Simulation summary

Q: What does mBEEF give for a (100)-oriented HfCo₂B₂ surface (I4/mmm) (5.1 Å thick film) (remark: doubtful: it includes the strain energy of another functional's geometry)?
A: The specific surface energy is 3.4 J/m².

Q: What does r2SCAN meta-GGA give for LiCu₃TiTe₄ (P4̄3m)?
A: The computed maximum bandgap in the neighbourhood of the Fermi energy is 1.188 eV and the computed HOMO-LUMO energy gap ΔE_HL is 1.188 eV.
When it is measured, the band gap is 1.34 eV (powder, diffuse reflectance).

Q: What does r2SCAN meta-GGA give for P substituting for Se (site 1 of 3) in Zn7S4Se3 (R3m) (1 in 9)?
A: The length of lattice vector a is 3.873 Å, the unit-cell edge length c is 67.12 Å, the mean dopant–neighbour distance over the 4 closest atoms is 2.304 Å and the lattice volume change on a per-atom basis is -0.690 %.

Q: What does GGA-PBEsol give for CaMgYZn (P4mm)?
A: The C13 is 33.38 GPa, the C33 is 43.48 GPa, the C44 is 36.49 GPa, the ν (Hill average) is 0.268, the longitudinal wave velocity of the polycrystalline aggregate is 4.366 km s⁻¹ and the polycrystalline transverse sound velocity is 2.458 km s⁻¹.

Task: estimate the DFT-LDA result for Zn substituting for Al (next to 8 Ni) in Ni3CuAl4 (Pmmm) (1 in 16) (remark: doubtful: it includes the strain energy of another functional's geometry).
Answer: substitution energy E_sub 0.7 eV

Task: estimate the HSE06 hybrid DFT result for the Se_Sn⁰ defect in a sheet of Hf₂SnSe₆ (periodic cell with 36 atoms).
Answer: computed maximum bandgap in the neighbourhood of the Fermi energy 1.262 eV and computed HOMO-LUMO energy gap ΔE_HL 1.262 eV

Q: What does PET-OMAD-S (machine-learned potential) give for ZrTi₆SnSi₃ (R3m)?
A: The polycrystalline transverse sound velocity is 3.313 km s⁻¹ and the Debye characteristic temperature from elastic data is 435.0 K.

Q: What does HSE06 hybrid DFT give for the Va_Sn⁰ defect in La₂Y₂Sn₂O (I4/mmm) (periodic cell with 35 atoms)?
A: The electronic density of states near the Fermi level (within about 0.4 eV) is 0.714 states/eV per atom.

Q: What does r2SCAN meta-GGA give for MgGa2Se3Te (C2)?
A: The harmonic average of the effective mass of holes over crystal directions is 0.503 m_e.

Q: What does AM05 give for the Y_Ba defect (site 1 of 2) in BaTiO₃ (barium titanate) (C222₁) (1-in-6 replacement) (remark: doubtful: it includes the strain energy of another functional's geometry)?
A: The substitution energy E_sub is 0.3 eV.

Q: What does SCAN+rVV10 give for Y₄SnTe₄ (C2/m)?
A: The electronic density of states near the Fermi level (within about 0.2 eV) is 0.082 states/eV per atom.

Q: What does TM give for Sb substituting for Te (6-fold site) in Te4O9 (R-3) (1 in 8)?
A: The maximum spin magnetic moment on a single atom is 0.059 μB.

Q: What does HSE06 hybrid DFT give for the (001) surface of SrLaCo (Cmcm) (9.8 Å film)?
A: The computed band gap E_g is 0.0 eV.

Q: What does TASK give for TiRh₇ (Fm3̄m)?
A: The electronic density of states near the Fermi level (within about 0.4 eV) is 0.930 states/eV per atom.

Q: What does GGA-PBEsol give for Fe₂Nb₂O₇ (C2/m)?
A: The magnetic moment is 0.7 μ_B/atom.

Q: What does DFT-LDA give for MnGe₂ (Fmmm)?
A: The volume is 13 Å^3/atom.